Simulation summary

As measured, NiCl2 (R-3m) has a = 3.478, c = 17.41 Å.
Task: estimate the MS2 result for CdCl2-type NiCl2 (space group R-3m).
Answer: a-axis length 3.467 Å and cell length c 18.535 Å

As measured, CdGeAs2 (I-42d) has a C33 of 83.4 GPa (tetragonal, single crystal, 298 K), a C44 of 43.2 GPa (single crystal) and a C66 of 42.3 GPa (single crystal).
Task: estimate the vdW-DF3-opt2 result for chalcopyrite CdGeAs2.
Answer: C33 73.2 GPa, C44 37.1 GPa and C66 35.7 GPa

In the lab, In2 Li2 S6 Si1 (Cc) shows a band gap of 3.61 eV.
Task: estimate the HSEsol result for In2 Li2 S6 Si1 (space group Cc).
Answer: calculated min. direct gap 3.23 eV

Task: estimate the r²SCAN result for orthorhombic FeTe2.
Answer: magnetic moment 0.00 μB/atom

In experiments on Cs1 Se3 Y1 Zn1 (Cmcm), a = 4.141, b = 15.815, c = 10.928 Å (153 K, diffraction, on the paper's own axes).
Q: What does r²SCAN0 give for Cs1 Se3 Y1 Zn1 (space group Cmcm)?
A: The a-axis length is 4.154 Å, the lattice parameter b is 16.030 Å and the cell length c is 10.979 Å.

Q: What does r²SCANh give for Mo1 O7 Se1 Zn2 (space group P21)?
A: The calculated min. direct gap is 5.13 eV.

In the lab, Na2ZnGe2Se6 (I4/mcm) shows a volume of 25.62 Å³/atom (293 K, diffraction).
Task: estimate the HSE result for Na2ZnGe2Se6 (space group I4/mcm).
Answer: cell volume per atom 27.1 Å^3/atom

Q: What does GGA-PBEsol give for KSbSe2 (space group P-1)?
A: The ΔEf is -0.67 eV atom⁻¹.